| formula | symmetry | experiment | method | atomic volume [Å^3/atom] |
|---|---|---|---|---|
| ordered Hf0.5Zr0.5O2 | I-4m2, #119 | - | PBE | 14.4 |
| Al | - | volume = 16.41 Å³/atom (diffraction) | r2SCAN | 15.9 |
| Mn3Fe2RuAs3 | Amm2 | - | SevenNet-l3i5 (machine-learned potential) | 13.6 |
| Pt3Se5S | R3, #146 | - | PBE+D3(BJ) | 19.4 |
| Ge5Si | Imm2, #44 | - | PET-MAD-S 1.6 (machine-learned potential) | 22.4 |
| α-MnSO4 | - | volume = 12.09 Å³/atom (diffraction) | CHGNet 0.3.0 (machine-learned potential) | 12.6 |
| orthorhombic perovskite BaPbO3 | - | volume = 15.44 Å³/atom (diffraction) | PBE | 16.4 |
| InGaSSe | P6_3mc, #186 | - | rev-vdW-DF2 | 25.8 |
| NiRu3Si8 | Pm-3m, #221 | - | PET-OMat-S (machine-learned potential) | 14.8 |
| Si3Ge | P-4m2 | - | GFN1-xTB (tight binding) | 22.6 |
| Ti2TaNbO8 | C222, #21 | - | PBE | 12.6 |
| ScNi4N5 | P4/mmm, #123 | - | PBEsol | 13.6 |